{"compound": "zinc blende gallium nitride", "system": "+2% equibiaxial strain in (110)", "method": "LAK", "theoretical VBM–CBM gap [eV]": 2.0, "experimental value": "unstrained GaN (zincblende, F-43m): band gap = 3.3 eV (0 K, direct)"}
{"compound": "AsCa₂O₇V", "space_group": "Cm", "system": "uniaxial strain ∥ [100]: +0.5%", "method": "DD-r2SCANH", "theoretical VBM–CBM gap [eV]": 7.0}
{"compound": "YPb2", "space_group": "Cmcm", "system": "+1.5% biaxial strain in the (100) plane, other dimensions held", "method": "HSE06", "theoretical VBM–CBM gap [eV]": 0.0}
{"compound": "SnSiO4", "space_group": "C2221", "method": "r2SCAN", "theoretical VBM–CBM gap [eV]": 3.7}
{"compound": "Cl₂F₂La₂Se", "space_group": "R3̄m", "system": "uniaxial strain ∥ [11̄00]: +2.4%", "method": "DD-r2SCANH+SOC", "theoretical VBM–CBM gap [eV]": 4.6}
{"compound": "Sr2BrCl3", "space_group": "P-4m2", "method": "r2SCAN", "theoretical VBM–CBM gap [eV]": 5.4}
{"compound": "AgIn₂LiTe₄", "space_group": "I4̄", "system": "lattice parameters set to LiAgGa₂Te₄ values", "method": "PBE0", "theoretical VBM–CBM gap [eV]": 2.5}
{"compound": "Ag₂Se₂SnTe", "space_group": "Cmc2₁", "method": "evGW@r2SCAN", "theoretical VBM–CBM gap [eV]": 0.5}
{"compound": "IrBiSe", "space_group": "P213", "method": "DD-PBE0+SOC", "theoretical VBM–CBM gap [eV]": 0.6}
{"compound": "silicon carbide", "space_group": "I2₁2₁2₁", "system": "15 GPa", "method": "HSEsol", "remark": "doubtful: the k-points may have missed a band edge, or a crossing of bands", "theoretical VBM–CBM gap [eV]": 0.2, "experimental value": "SiC (hexagonal, P63mc) at ambient pressure: band gap = 3.26 eV"}
{"compound": "CuRuW₂", "space_group": "Cmmm", "method": "HSE06", "theoretical VBM–CBM gap [eV]": 0.0}
{"compound": "ordered Ga₀.₂₅Al₀.₇₅N", "space_group": "C2/m", "system": "4 GPa", "method": "PBEsol", "theoretical VBM–CBM gap [eV]": 3.2, "experimental value": "Ga0.25Al0.75N (alloy, wurtzite, P63mc): band gap = 5.25 eV (film, 300 K, deep-UV photoluminescence)"}